r2SCAN+rVV10 gives BaHf9N12 in C2/m, No. 12 an E_form of -1.87 eV atom⁻¹. r2SCAN gives TlCuThSeS2 in Cmcm, No. 63 an E_form of -1.33 eV atom⁻¹. r2SCAN+rVV10 predicts that B5AsP4 in I-4m2 has an E_form of -0.41 eV atom⁻¹. r2SCAN predicts that Hf5TaPt6In4Sb2 in C2, No. 5 has an E_form of -0.91 eV atom⁻¹. r2SCAN gives Nb3Al3C in Fd-3m, No. 227 an E_form of -0.51 eV atom⁻¹. r2SCAN predicts that K2PbO2 (potassium plumbite) in P-1, No. 2 has an E_form of -1.41 eV atom⁻¹. r2SCAN gives RbZnGaSb2O8 in P42/m, No. 84 an E_form of -1.75 eV atom⁻¹. r2SCAN predicts that RbCdBr3 (rubidium cadmium bromide) in Pnma, No. 62 has an E_form of -1.44 eV atom⁻¹. Experiment gives it a formation enthalpy of -727 kJ/mol (by solution calorimetry).